{"compound": "Li4CuAg3S4", "space_group": "I-42m", "method": "r²SCAN", "formation energy [eV/atom]": -0.79}
{"compound": "CaMg3Se4", "space_group": "Pm-3m", "method": "r²SCAN", "formation energy [eV/atom]": -1.62}
{"compound": "Mg4SiGe", "space_group": "R-3m", "method": "GGA-PBEsol", "formation energy [eV/atom]": -0.22}
{"compound": "Hf4PdCd", "space_group": "C2/m", "method": "GGA-PBE", "formation energy [eV/atom]": -0.28}
{"compound": "Hg2SSe", "space_group": "Pmn2_1", "method": "GGA-PBEsol", "formation energy [eV/atom]": -0.18}
{"compound": "BiSbSe3", "system": "two-dimensional structure", "method": "GGA-PBE", "formation energy [eV/atom]": -0.32}
{"compound": "HfMoP", "space_group": "P-62m", "method": "GGA-PBE", "formation energy [eV/atom]": -0.97}
{"compound": "Pt6CoNiGe4Si4", "space_group": "Cm", "method": "PET-OMat-S (machine-learned potential)", "formation energy [eV/atom]": -0.52}
{"compound": "Ca3Ag3AsP2", "space_group": "P-62c", "method": "GGA-PBE", "remark": "doubtful: it includes the strain energy of another functional's geometry", "formation energy [eV/atom]": -0.76}
{"compound": "La2Ru6Si3Ge", "space_group": "P-6m2", "method": "optB88-vdW", "remark": "doubtful: it includes the strain energy of another functional's geometry", "formation energy [eV/atom]": -0.45}
{"compound": "Cs2MnH6", "space_group": "Fm-3m", "method": "revPBE", "remark": "doubtful: it includes the strain energy of another functional's geometry", "formation energy [eV/atom]": -0.05}
{"compound": "Zr2NiZnAl2", "space_group": "C2/m", "method": "GGA-PBEsol", "formation energy [eV/atom]": -0.44}
{"compound": "H2YGaO4", "space_group": "Pm", "method": "AM05", "remark": "doubtful: it includes the strain energy of another functional's geometry", "formation energy [eV/atom]": -2.01}
{"compound": "Mn2IrAu", "space_group": "P4/mmm", "method": "GGA-PBEsol", "remark": "not the ground state; doubtful", "formation energy [eV/atom]": 0.07}
{"compound": "Ga2Al2Sb3As", "space_group": "Pm", "method": "PET-OMAD-S (machine-learned potential)", "formation energy [eV/atom]": -0.17}
{"compound": "low cristobalite (SiO2)", "expt.": "formation enthalpy = -908.3 kJ/mol, or -3.138 eV/atom (298 K)", "method": "GGA-PBEsol", "formation energy [eV/atom]": -2.87}
{"compound": "WMoTe4", "space_group": "Pmma", "system": "two-dimensional structure, 1 ML", "method": "PET-OMAD-S (machine-learned potential)", "remark": "doubtful: it includes the strain energy of another functional's geometry", "formation energy [eV/atom]": -0.12}
{"compound": "HfZrTi6Si8", "space_group": "Cmmm", "method": "GGA-PBE", "remark": "doubtful: it includes the strain energy of another functional's geometry", "formation energy [eV/atom]": -0.49}
{"compound": "Ni3GeSi2", "space_group": "Pmmn", "method": "PW91", "remark": "doubtful: it includes the strain energy of another functional's geometry", "formation energy [eV/atom]": -0.34}
{"compound": "In3Ga2AlN6", "space_group": "Cm", "method": "GGA-PBEsol", "formation energy [eV/atom]": -0.46}
{"compound": "Sc4SbAs3Se8Te4", "space_group": "R3m", "method": "PET-OMAD-S+D3(BJ) (machine-learned potential)", "formation energy [eV/atom]": -0.75}
{"compound": "α-quartz GeO2", "space_group": "P3_221", "expt.": "formation enthalpy = -540.1 kJ/mol (quartz form, 298 K)", "method": "MS2", "remark": "doubtful: it includes the strain energy of another functional's geometry", "formation energy [eV/atom]": -1.61}
{"compound": "ZrV2CN2", "space_group": "P3m1", "method": "PET-OMat-S (machine-learned potential)", "formation energy [eV/atom]": -0.98}
{"compound": "Ta3Nb2C5", "space_group": "C2/m", "method": "SevenNet-l3i5 (machine-learned potential)", "formation energy [eV/atom]": -0.59}